First-principles data

| formula | space group | case | method | result | experiment |
|---|---|---|---|---|---|
| Be2SbN3 | Cmc21, No. 36 | - | DFT (PBEsol) | long-wavelength index of refraction (isotropic average) 2.538 | - |
| Cu3NbSe3Te | R3m, No. 160 | - | DFT (PBEsol) | long-wavelength index of refraction (isotropic average) 2.938 | - |
| YCuOSe | P4/nmm, No. 129 | - | DFT (PBEsol) | long-wavelength index of refraction (isotropic average) 2.891 | - |
| RbMg4P2As | P4/mmm, No. 123 | - | DFT (PBEsol) | long-wavelength index of refraction (isotropic average) 2.638 | - |
| Y2SSe2 | Immm, No. 71 | - | DFT (PBEsol) | long-wavelength index of refraction (isotropic average) 2.719 | - |
| CaAl2Se4 | I422 | - | DFT (PBEsol) | long-wavelength index of refraction (isotropic average) 2.532; double refraction (ne − no) 0.209 | - |
| Ba3BSbO3 | P63/mmc, No. 194 | - | DFT (PBEsol) | long-wavelength index of refraction (isotropic average) 2.367 | - |
| ordered Rb1.5K0.5S | P-4m2, No. 115 | - | DFT (PBEsol) | long-wavelength index of refraction (isotropic average) 1.802; double refraction (ne − no) 0.001 | - |
| ordered Ba0.5Sr0.5Te | P4/mmm, No. 123 | under 2 GPa | DFT (PBEsol) | long-wavelength index of refraction (isotropic average) 2.558 | - |
| CsScSSe | R3m, No. 160 | - | DFT (PBEsol) | long-wavelength index of refraction (isotropic average) 2.568 | - |
| Ga2CS | P-4m2 | - | DFT (PBEsol) | long-wavelength index of refraction (isotropic average) 2.870 | - |
| PbLaO2Br | I4mm | - | DFT (PBEsol) | long-wavelength index of refraction (isotropic average) 2.277; double refraction (ne − no) -0.091 | - |
| magnesium metagermanate | C2/m, No. 12 | - | DFT (PBEsol) | long-wavelength index of refraction (isotropic average) 1.851 | MgGeO3 (phase not stated): refractive index 1.741 (at 589 nm, least principal value) |
| Cs3RbPd2Te3Se | P1 | - | DFT (r2SCAN) | long-wavelength index of refraction (isotropic average) 2.521 | - |
| LiSr2AuO4 | P4/mmm, No. 123 | - | DFT (PBEsol) | long-wavelength index of refraction (isotropic average) 2.104 | - |
| magnesium tantalate | C2/m, No. 12 | - | N12 | long-wavelength index of refraction (isotropic average) 1.997 | MgTa2O6 (P42/mnm): refractive index 2.18 (along c, direct focusing in a polarizing microscope) |
| Sr2MgTe3 | P-3m1 | - | DFT (PBEsol) | long-wavelength index of refraction (isotropic average) 2.651; double refraction (ne − no) 0.010 | - |
| Li5PS | P4/mmm, No. 123 | - | DFT (PBEsol) | long-wavelength index of refraction (isotropic average) 2.416; double refraction (ne − no) -0.012 | - |
| Be2Zn5S4Se3 | R3m | - | DFT (PBEsol) | long-wavelength index of refraction (isotropic average) 2.514 | - |